Computed values

GGA-PBEsol run on D03 triiron aluminide finished: bulk modulus K = 193 GPa [lab value: bulk modulus = 147 GPa (sound velocities)]
optB88-vdW run on hcp Co (P63/mmc) finished: P-wave velocity = 6.30 km s⁻¹, transverse sound speed cT = 3.40 km s⁻¹, Debye temperature = 510 K [lab value: longitudinal speed of sound = 5.73 km/s (298 K), transverse speed of sound = 3.1 km/s (293 K), Debye temperature = 445 K (low-temperature value)]
vdW-DF-cx run on pyrite cobalt disulfide finished: net magnetic moment μ = 0.31 μB/atom [lab value: saturation moment per atom = 0.28 μB (bulk, printed per Co atom)]
SCAN run on α-cesium antimony chloride (P321) finished: cell volume per atom = 33.2 Å³ per atom [lab value: volume = 33.68 Å³/atom (diffraction)]
PBE+D3 run on scheelite-type potassium periodate finished: ε_inf = 2.78
MS2 run on marcasite-type ruthenium diarsenide finished: cell volume per atom = 16.5 Å³ per atom [lab value: volume = 16.61 Å³/atom (diffraction)]
r²SCAN0 run on cubic silver(I) molybdate finished: a = 9.300 angstrom [lab value: a = 9.26 Å (spinel)]
PBE0 run on ammonium chloride (NH4Cl) (P-43m) finished: shear modulus (isotropic average) = 12.1 GPa, E_iso = 30.9 GPa, ν (polycrystalline) = 0.276, single-crystal elastic constant C11 = 44.4 GPa, single-crystal elastic constant C12 = 12.3 GPa, single-crystal elastic constant C13 = 12.3 GPa
r²SCAN run on tetragonal strontium molybdate finished: E_coh = 5.90 eV/atom
GGA-PBEsol run on ThS (Fm-3m) finished: formation energy from the elements = -1.96 eV/atom [lab value: formation enthalpy = -395.4 kJ/mol, or -2.049 eV/atom (298.15 K)]
revTPSS run on hexagonal lanthanum(III) bromide (P6_3/m) finished: a = 8.043 angstrom, unit-cell edge length c = 4.502 angstrom [lab value: a = 7.971, c = 4.522 Å]
r²SCAN+D4 run on half-Heusler BiPtLu (F-43m) finished: P-wave velocity = 3.57 km s⁻¹, transverse sound speed cT = 1.89 km s⁻¹, Debye temperature = 218 K [lab value: Debye temperature = 190 K (cubic half-Heusler, calorimetric, specific heat)]